Simulation summary

orthorhombic Sr₂BiTaO₆ [Pmm2], lattice parameters set to Ba₂BiTaO₆ values / DFT (PBE) (remark: doubtful) / mean electron effective mass: 1.38 electron masses
monoclinic PdPt₃S₃Te [Pm] / MACE-MPA-0 (machine-learned potential) / volume: 20.7 Å³ per atom
trigonal Hg₂Fe₂Nb₂O₉ [P3̄c1] / PBE+U / volume: 14.1 Å³ per atom
monoclinic FeAsS [P2₁/c], applied [100]–[010] shear of +2.25% / rSCAN (remark: doubtful) / hole mass (harmonic mean over directions): 1.653 m_e
zinc-blende AlP / DFT (PBEsol) / static dielectric constant: 10.5 [experiment: static permittivity 9.8 (zincblende)]
hexagonal TaRuN₂ [P6̄] / optB88-vdW / density of states within about 0.4 eV of the Fermi level: 0.691 states/eV per atom
HfNbSe₄, nanosheet, lattice parameters set to HfVSe₄ values / DFT (PBE) / density of states within about 0.2 eV of the Fermi level: 0.411 states/eV per atom
GaAlN2 [Cm], -0.5% uniaxial strain along [010] / DFT (PBEsol) / longest distance from Ga to its first shell of neighbours: 1.962 Å / mean transverse strain: 0.125 %
orthorhombic ordered Sn₀.₂₅Si₀.₇₅O₂ [Fmm2], at p = 3 GPa / DFT-LDA (remark: doubtful) / hole mass (harmonic mean over directions): 1.984 m_e
orthorhombic Hf₃SnO₈ [Fmm2] / rSCAN / calculated band gap: 4.38 eV
HfMoN2 [P-3m1], P-3m1 order with 8% unlike pairs / SCAN (remark: doubtful: it includes the strain energy of another functional's geometry) / energy relative to the P3m1 order: 11.50 meV/atom
alpha-Ti / TPSS (remark: doubtful: it includes the strain energy of another functional's geometry) / energy relative to the fcc structure: -56.27 meV/atom
hexagonal BN, -0.8% [112̄0] uniaxial strain / rev-vdW-DF2 (remark: without LO-TO splitting) / highest zone-center phonon frequency: 1368 cm⁻¹ [experiment: unstrained BN (hexagonal, AA' stacking, P63/mmc): highest zone-centre phonon 1366 cm⁻¹ (Raman spectroscopy)]
CoNi3Si8 [C2/m] / DFT (PBEsol) / density of states within about 0.4 eV of the Fermi level: 0.200 states/eV per atom
tetragonal Ni₂NH [P4̄m2], at p = 8 GPa / DFT (PBE) / calculated band gap: 0.00 eV
orthorhombic ordered In₀.₂₅Ga₀.₅Al₀.₂₅P [Amm2], biaxially strained by -3% in the (100) plane / r2SCAN meta-GGA / calculated smallest direct gap: 1.269 eV
rhombohedral TaW₂N₃ [R32], biaxially strained by +1% in the (0001) plane / MACE-MPA-0 (machine-learned potential) / volume: 10.3 Å³ per atom
cubic LiMg₂Hg [Fm3̄m] / vdW-DF-C09 / density of states within about 0.2 eV of the Fermi level: 0.236 states/eV per atom / mean Fermi velocity: 11.80 10⁵ m/s / shear modulus (Hill average): 35.42 GPa / Young's modulus (Hill average): 88.57 GPa / elastic constant C11: 80.59 GPa / elastic constant C12: 48.34 GPa
alpha-TeO₂ [P4₁2₁2], under biaxial strain of +3% in the (100) plane, other dimensions fixed / DFT (PBEsol) / calculated band gap: 2.81 eV [experiment: unstrained TeO2 (α, P41212): optical gap 3.75 eV]
hexagonal CdS, under biaxial strain of +2% in the (101̄0) plane, other dimensions fixed / vdW-DF-cx (remark: without LO-TO splitting) / highest zone-center phonon frequency: 280 cm⁻¹ [experiment: CdS (F-43m): highest zone-centre phonon 246 cm⁻¹ (film, 4.1 nm, 100 K, in situ resonant Raman)]
trigonal PtSeTe [P3m1] / optB88-vdW / bulk modulus: 48 GPa
Bi2Te3, sheet / SCAN (remark: doubtful) / hole mass (harmonic mean over directions): 0.356 m_e
AuSbO2 [P3m1] / PBEsol+D3(BJ) (remark: doubtful) / hole mass (harmonic mean over directions): 1.006 m_e
monoclinic ordered Ba₀.₂₅Sr₀.₇₅SiN₂ [Cm], biaxially strained by -1.5% in the (001) plane / DFT (PBEsol) / longest distance from Sr to its first shell of neighbours: 2.822 Å / strain normal to the (001) plane: 0.833 %